Computed values

ZnRh<sub>2</sub>Ge (Fm-3m, cubic), (331)-oriented surface; r²SCAN; work function Φ 4.61 eV
PbIn<sub>3</sub>AuNa (P4/nmm, tetragonal); r²SCAN; bulk modulus B<sub>0</sub> 36 GPa
Sc2SeS (R-3m), (10-14) surface; LDA; surface energy 0.72 J/m²
ordered Hg<sub>0.2</sub>Zn<sub>0.8</sub>Se<sub>0.2</sub>S<sub>0.8</sub> (I-4, tetragonal); HSE06; computed band gap 2.43 eV
Sc<sub>2</sub>Se<sub>3</sub> (R-3m, rhombohedral); r²SCAN+D4; ΔH<sub>f</sub> -1.92 eV/atom
Ta<sub>3</sub>HfIn<sub>3</sub>Ba<sub>5</sub>O<sub>18</sub> (P2<sub>1</sub>/m, monoclinic); r²SCAN; volume 14.2 Å³/atom
GaMg<sub>2</sub>PN<sub>4</sub> (Pmn2<sub>1</sub>, orthorhombic); HSE06; computed min. direct gap 4.07 eV; computed SOC-corrected band gap 4.07 eV; density 3.89 g/cm^3; energy relative to competing phases 32 meV per atom
ZnInSbTe (Pmn21); r²SCAN+rVV10; shallow-donor binding energy in the hydrogenic effective-mass approximation 4.6 meV; donor Bohr radius 115.9 angstrom; static dielectric constant for point-charge screening 13.4
MoBO3 (No. 167); r²SCAN; bulk modulus B<sub>0</sub> 197 GPa
Au<sub>3</sub>Pt<sub>2</sub>La (Imm2, orthorhombic); LDA; bulk modulus B<sub>0</sub> 175 GPa
CaGe (I41/amd); r²SCAN; volume 24.8 Å³/atom
Mg<sub>2</sub>Ba<sub>8</sub>Li<sub>6</sub>NF<sub>23</sub> (Pmmn, orthorhombic); r²SCAN; magnetization M 0.00 μ_B/atom
Bi<sub>2</sub>Ge<sub>3</sub>Se<sub>6</sub> (P2<sub>1</sub>/m, monoclinic); r²SCAN+D4; Wulff shape elongation 1.01; equilibrium crystal shape (ECS) flatness 1.18; Wulff area fraction of the main facet family 23 %; weighted surface energy of the Wulff shape 0.33 J/m²; E<sub>form</sub> (5 nm NP) -0.209 eV/atom; particle sphericity from the Wulff construction 0.91
Zn<sub>2</sub>OSe (I-42d, tetragonal), neutral vacant Zn site; r²SCAN; vacancy-induced change in total magnetic moment 0.00 Bohr magnetons
AlLa<sub>2</sub>P<sub>3</sub> (Pnma, orthorhombic); HSE06; volume 23.4 Å³/atom
Cu<sub>3</sub>Co<sub>2</sub>Mo<sub>3</sub> (P2/m, monoclinic); r²SCAN; density 9.61 g/cm^3; cohesive energy per atom 4.58 eV/atom; DOS at E<sub>F</sub> 0.639 per eV per atom
Ag6(TeO6)(O2) (R-3), (10-11) surface; r²SCAN; surface energy 0.48 J/m²
TcBa<sub>2</sub>O<sub>5</sub> (Pnma, orthorhombic); r²SCAN; elastic shear modulus 41 GPa; Young's modulus of elasticity 106 GPa
SmRu2Si2(103) slab (No. 139); LDA; work function Φ 4.44 eV
schafarzikite-type CoAs<sub>2</sub>O<sub>4</sub>; r²SCAN+U; bulk modulus B<sub>0</sub> 66 GPa
In<sub>2</sub>Pt<sub>2</sub>NiZr<sub>3</sub>Sb (Imm2, orthorhombic); r²SCAN; bulk modulus B<sub>0</sub> 133 GPa
CaN<sub>2</sub> (I4/mmm, tetragonal); r²SCAN; bulk modulus B<sub>0</sub> 87 GPa; vs expt.: bulk modulus 89 GPa (298 K, synchrotron powder XRD in a diamond-anvil cell)
alpha-ThSi2-type LaSi<sub>2</sub>, temperature: 1200; PET-MAD, by classical dynamics; mean α<sub>L</sub> (300–1200 K) from uMLIP molecular dynamics 18.2 ×10⁻⁶ K⁻¹
ScTiN2 (P4/nmm); r²SCAN; elastic shear modulus 189 GPa; Young's modulus of elasticity 451 GPa
PtW<sub>6</sub>Ta (P4/nmm, tetragonal); r²SCAN; ΔH<sub>f</sub> -0.15 eV/atom
Tm5GaTe4 (No. 12); r²SCAN; density 8.60 g/cm^3; energy relative to competing phases 3 meV per atom; DOS at E<sub>F</sub> 0.32 per eV per atom
Ti<sub>9</sub>O<sub>2</sub>N<sub>8</sub> (R-3m, rhombohedral); r²SCAN; magnetization M 0.00 μ_B/atom
Ga<sub>3</sub>Cu<sub>3</sub>Si<sub>5</sub>P<sub>8</sub>S<sub>4</sub> (I-4, tetragonal); HSE06 with spin-orbit coupling where it matters, averaged at 300 K, over all directions; average hole effective mass (HSE06) 0.84 m_e
ordered Ge<sub>0.75</sub>Si<sub>0.25</sub> (P3m1, trigonal), (01-11)-oriented surface; r²SCAN (remark: may be polar); surface energy 1.25 J/m²
ZnTiZr<sub>4</sub>Sb<sub>2</sub> (I4/mcm, tetragonal); r²SCAN; bulk modulus B<sub>0</sub> 121 GPa
NaSr5GeSe5 (Pm); r²SCANh; computed min. direct gap 2.29 eV; computed SOC-corrected band gap 2.23 eV; density 4.25 g/cm^3; energy relative to competing phases 48 meV per atom
WO<sub>3</sub> (R3, rhombohedral); r²SCAN+U; volume 17.0 Å³/atom; vs expt.: WO3 (P21/c): volume 13.24 Å³/atom (diffraction)